CsIF4 [I4/mcm]
functional: r2SCAN meta-GGA
magnitude of e²qQ/h at the I site: 3731 MHz
highest I NQR frequency: 1119 MHz
zz component of the F electric-field-gradient tensor in its principal axis system: 15.0 ×10²¹ V/m²
ηQ(F): 0.25

CsNaNbOF₅ [Pbcn]
functional: r2SCAN meta-GGA
dNN(Nb–O): 1.75 Å
dNN(Nb–F): 1.95 Å
dNN(Na–F): 2.24 Å
dNN(Cs–F): 2.96 Å

MgCO₃ [Pnma]
functional: r2SCAN meta-GGA
band gap pressure coefficient: -1.5 meV/GPa
calculated band-gap deformation potential dE_g/d ln V: 0.17 eV
calculated change in the smallest direct energy gap per unit volumetric strain: 0.10 eV
B: 110 GPa
experimental value: MgCO3 (magnesite, R-3c): bulk modulus = 117 GPa (single crystal, high-pressure single-crystal XRD)

Co₄NiGa₅ [P4/mmm]
functional: r2SCAN meta-GGA
formation energy from the elements: -0.22 eV per atom

Y₄BiSb₂As [P2/m]
functional: r2SCAN+rVV10
450 nm reflectance: 36 %
550 nm reflectance: 38 %
633 nm reflectance: 39 %
650 nm reflectance: 39 %

SrVTeO₆ [P312]
functional: HSE06 hybrid DFT
calculated direct band gap: 3.06 eV
calculated SOC-corrected band gap: 3.00 eV

CrFe₂Rh₅ [Pbam]
functional: r2SCAN meta-GGA
ρλ along the worst axis: 10.3 ×10⁻¹⁶ Ω m²
degree of transport spin polarisation: -22 %

Pd₁₂PtCu₆ [R-3]
functional: r2SCAN meta-GGA
plasma frequency: 2.68 eV
root mean square (RMS) electron velocity on the Fermi surface: 1.77 ×10⁵ m/s
λ × ρ0: 14.6 ×10⁻¹⁶ Ω m²
smallest principal plasma frequency: 2.59 eV
largest principal value of ωp: 2.85 eV
electrical resistivity times electron mean free path (ρ·λ) for transport along the best axis: 13.8 ×10⁻¹⁶ Ω m²

AmTa₂O₇ [C2/m]
functional: r2SCAN meta-GGA
saturation magnetic polarisation Js: 0.48 T

FeRh₄ZnAl₂ [P4/mmm]
functional: r2SCAN meta-GGA
iron 3d density of states at the Fermi energy per eV per iron atom: 0.21
rhodium 4d density of states at the Fermi energy per eV per rhodium atom: 0.15
zinc 3d density of states at the Fermi energy per eV per zinc atom: 0.010
aluminum 3p density of states at the Fermi energy per eV per aluminum atom: 0.097

Zr₃Co₂CuAl₃ [P-62m]
functional: r2SCAN meta-GGA
electron occupation of the 4d subshell per zirconium atom: 3.2
Zr 4d-band center vs. EF (occupied states): -2.24 eV
electron occupation of the 3d subshell per cobalt atom: 7.8
Co 3d-band center vs. EF (occupied states): -2.10 eV
electron occupation of the 3d subshell per copper atom: 9.7
Cu 3d-band center vs. EF (occupied states): -4.12 eV

Ba₃Cu₂Sc₂O₅S₂ [I4/mmm]
functional: r2SCAN shifted to the HSE06 gap
refractive index n (λ → ∞): 2.23
high-frequency relative permittivity: 4.99
RI at 589 nm: 2.32
optical anisotropy Δn in the long-wavelength limit: 0.036
birefringence Δn at 589 nm: 0.050
Abbe number Vd: 18